Computed values

sodium cobalt oxide (space group Pmmn, no. 59)
functional: PBEsol
density: 4.948 g/cm³
mean distance to the nearest neighbour: 1.956 Å
lattice constant a: 2.828 Å
lattice constant b: 4.313 Å
lattice constant c: 6.268 Å
shortest distance from Co to another atom: 1.866 Å

AgZr₂ (space group I4/mmm, no. 139)
functional: LDA
density: 8.026 g/cm³
mean distance to the nearest neighbour: 2.959 Å
lattice constant a: 3.180 Å
lattice constant c: 11.88 Å
mean distance from the Ag site to its 12 nearest neighbours: 3.033 Å
observed: a = 3.246, c = 12.004 Å (X-ray powder diffraction)

In₂GaAl₃Sb₃As₃ (space group Cm, no. 8)
functional: r2SCAN
density: 4.838 g/cm³
mean distance to the nearest neighbour: 2.565 Å
lattice constant a: 7.397 Å
lattice constant b: 12.82 Å
lattice constant c: 7.442 Å
β of the conventional cell: 109.3 °

Ca₂OsO₄ (space group Cmce, no. 64)
functional: r2SCAN
density: 6.207 g/cm³
mean distance to the nearest neighbour: 2.080 Å
lattice constant a: 12.52 Å
lattice constant b: 5.346 Å
lattice constant c: 5.346 Å
mean distance from the Os site to its 6 nearest neighbours: 1.999 Å

ordered Cd₀.₄Hg₀.₄Zn₀.₂Se (space group Imm2, no. 44)
functional: PBEsol
density: 6.627 g/cm³
mean distance to the nearest neighbour: 2.587 Å
lattice constant a: 4.243 Å
lattice constant b: 4.246 Å
lattice constant c: 30.21 Å
mean distance from the Se site to its 4 nearest neighbours: 2.607 Å

Mn2FePtCu4 (space group Pmm2)
functional: PBEsol
density: 10.30 g/cm³
mean distance to the nearest neighbour: 2.565 Å
lattice constant a: 3.654 Å
lattice constant b: 3.684 Å
lattice constant c: 7.364 Å
mean distance from the Cu site to its 12 nearest neighbours: 2.592 Å

ReSTe (space group R3m, no. 160)
functional: PBE+D3(BJ)
density: 9.533 g/cm³
mean distance to the nearest neighbour: 2.501 Å
lattice constant a: 3.230 Å
lattice constant c: 20.01 Å
mean distance from the Re site to its 6 nearest neighbours: 2.573 Å

HfZr2GeO8 (space group P-4m2)
functional: PBE
density: 6.925 g/cm³
mean distance to the nearest neighbour: 2.017 Å
lattice constant a: 3.546 Å
lattice constant c: 10.71 Å
mean distance from the Ge site to its 8 nearest neighbours: 2.217 Å

B1 calcium telluride, -1% [001] uniaxial strain
functional: PBEsol
density: 4.488 g/cm³
mean distance to the nearest neighbour: 3.118 Å
shortest distance from Ca to its first shell of neighbours: 3.118 Å
longest distance from Ca to its first shell of neighbours: 3.154 Å
mean transverse strain: 0.131 %
observed: unstrained CaTe (B1, Fm-3m): density 4.33 g/cm³

TlInSb₂ (space group P4/mmm, no. 123)
functional: PBEsol
density: 8.425 g/cm³
mean distance to the nearest neighbour: 3.135 Å
lattice constant a: 4.017 Å
lattice constant c: 6.872 Å
mean distance from the Sb site to its 14 nearest neighbours: 3.539 Å

MoVS4 (space group P-6m2)
functional: rev-vdW-DF2
density: 4.365 g/cm³
mean distance to the nearest neighbour: 2.380 Å
lattice constant a: 3.164 Å
lattice constant c: 12.07 Å
mean distance from the S site to its 3 nearest neighbours: 2.380 Å

FeCoNi₂ (space group Cmmm, no. 65)
functional: PBE
density: 8.682 g/cm³
mean distance to the nearest neighbour: 2.479 Å
lattice constant a: 4.960 Å
lattice constant b: 7.222 Å
lattice constant c: 2.479 Å
mean distance from the Ni site to its 12 nearest neighbours: 2.504 Å

LiBiO₂ (space group P6₃/mmc, no. 194)
functional: PBE
density: 5.949 g/cm³
mean distance to the nearest neighbour: 1.949 Å
lattice constant a: 3.651 Å
lattice constant c: 11.99 Å
mean distance from the Li site to its 2 nearest neighbours: 1.789 Å

Rb2RuHgF6 (space group Fm-3m)
functional: PBEsol
density: 4.658 g/cm³
mean distance to the nearest neighbour: 2.300 Å
lattice constant a: 9.422 Å
mean distance from the Ru site to its 6 nearest neighbours: 1.929 Å

Pb3Si (space group P-4m2)
functional: r2SCAN
density: 7.562 g/cm³
mean distance to the nearest neighbour: 2.799 Å
lattice constant a: 4.589 Å
lattice constant c: 6.776 Å
mean distance from the Pb site to its 4 nearest neighbours: 2.894 Å

Cu3Au-type MnNi₃, -0.75% equibiaxial strain in (001)
functional: PBE
density: 8.517 g/cm³
mean distance to the nearest neighbour: 2.503 Å
shortest distance from Ni to its first shell of neighbours: 2.503 Å
longest distance from Ni to its first shell of neighbours: 2.523 Å
strain normal to the (001) plane: 0.825 %

InAl₂F₉ (space group P4/mmm, no. 123)
functional: PBEsol
remark: doubtful
density: 3.363 g/cm³
lattice constant a: 3.852 Å
mean distance from the In site to its 6 nearest neighbours: 1.988 Å

Sn₂FeH₆ (space group Fm3̄m, no. 225)
functional: PBE
density: 5.323 g/cm³
mean distance to the nearest neighbour: 1.830 Å
lattice constant a: 7.201 Å
mean distance from the Sn site to its 12 nearest neighbours: 2.552 Å

BaSeTe (space group Cc, no. 9)
functional: PBEsol
density: 5.278 g/cm³
mean distance to the nearest neighbour: 2.885 Å
lattice constant a: 10.07 Å
lattice constant b: 5.068 Å
lattice constant c: 9.509 Å
β of the conventional cell: 116.9 °

PbTiCSe (space group P3m1)
functional: rev-vdW-DF2
density: 6.935 g/cm³
mean distance to the nearest neighbour: 2.235 Å
lattice constant a: 3.319 Å
lattice constant c: 8.685 Å
mean distance from the Ti site to its 3 nearest neighbours: 2.001 Å

cattierite (cobalt disulfide)
functional: PBEsol
density: 5.207 g/cm³
lattice constant a: 5.394 Å
mean distance from the S site to its 3 nearest neighbours: 2.233 Å
observed: density 4.8213 g/cm³ (cattierite, X-ray density), a = 5.535 Å (pyrite, powder XRD)

Zn₄InScO₇ (space group P6₃/mmc, no. 194)
functional: PBE
density: 5.328 g/cm³
mean distance to the nearest neighbour: 2.008 Å
lattice constant a: 3.376 Å
lattice constant c: 33.67 Å
mean distance from the Sc site to its 5 nearest neighbours: 2.028 Å

SnNbS₂Se₂ (space group P3m1, no. 156)
functional: PBE+D3(BJ)
density: 5.646 g/cm³
mean distance to the nearest neighbour: 2.585 Å
lattice constant a: 3.507 Å
lattice constant c: 11.97 Å
mean distance from the Nb site to its 6 nearest neighbours: 2.561 Å

ZrTa₂ (space group Fd3̄m, no. 227)
functional: PBEsol
density: 12.75 g/cm³
mean distance to the nearest neighbour: 2.911 Å
lattice constant a: 7.786 Å
mean distance from the Zr site to its 16 nearest neighbours: 3.264 Å

VPt₃Te₈ (space group P2/m, no. 10)
functional: PBE+D3(BJ)
density: 9.361 g/cm³
mean distance to the nearest neighbour: 2.698 Å
lattice constant a: 5.286 Å
lattice constant b: 3.981 Å
lattice constant c: 13.97 Å
β of the conventional cell: 90.27 °

LuAgTe₂ (space group I4/mcm, no. 140)
functional: PBEsol
density: 9.502 g/cm³
mean distance to the nearest neighbour: 3.116 Å
lattice constant a: 7.040 Å
lattice constant c: 7.589 Å
mean distance from the Ag site to its 14 nearest neighbours: 3.336 Å
observed: LuAgTe2 (trigonal, CuScS2 type, P3m1): density 8.06 g/cm³ (X-ray)

ordered Sc₀.₅Ga₀.₅N (space group R3m, no. 160)
functional: PBE
density: 4.467 g/cm³
mean distance to the nearest neighbour: 2.011 Å
lattice constant a: 3.343 Å
lattice constant c: 16.44 Å
mean distance from the Sc site to its 4 nearest neighbours: 2.082 Å

ordered Ni₂In₀.₅Ga₀.₅Sn (space group Pmmm, no. 47)
functional: PBEsol
density: 9.357 g/cm³
mean distance to the nearest neighbour: 2.576 Å
lattice constant a: 3.056 Å
lattice constant b: 6.136 Å
lattice constant c: 6.215 Å
mean distance from the Sn site to its 8 nearest neighbours: 2.754 Å

YAl3N4 (space group Cm)
functional: PBEsol
density: 3.852 g/cm³
mean distance to the nearest neighbour: 1.931 Å
lattice constant a: 11.82 Å
lattice constant b: 3.273 Å
lattice constant c: 5.735 Å
β of the conventional cell: 118.6 °

ordered CaZr₀.₅Ti₀.₅O₃ (space group Amm2, no. 38)
functional: PBEsol
density: 4.031 g/cm³
mean distance to the nearest neighbour: 1.983 Å
lattice constant a: 7.830 Å
lattice constant b: 5.627 Å
lattice constant c: 5.895 Å
mean distance from the Ca site to its 5 nearest neighbours: 2.469 Å

manganese aluminum (space group Pm3̄m, no. 221)
functional: PBEsol
density: 5.496 g/cm³
mean distance to the nearest neighbour: 2.524 Å
lattice constant a: 2.914 Å
mean distance from the Al site to its 8 nearest neighbours: 2.524 Å
observed: a = 2.98 Å (CsCl type); MnAl (τ (L1_0), P4/mmm): density 5.2 g/cm³

NbTiV₂O₈ (space group Imm2, no. 44)
functional: LDA
density: 5.084 g/cm³
mean distance to the nearest neighbour: 1.902 Å
lattice constant a: 6.448 Å
lattice constant b: 6.492 Å
lattice constant c: 5.784 Å
mean distance from the Nb site to its 6 nearest neighbours: 1.975 Å